At the PBEsol level, kalsilite (KAlSiO4) (P63) (-1% biaxial strain in the (0001) plane) shows a theoretical band gap of 4.6 eV.

At the LAK level, tantalum phosphide (P-62m) shows a theoretical band gap of 0.0 eV. As measured, TaP (I41md) has a band gap of 0 eV (metallic, no gap).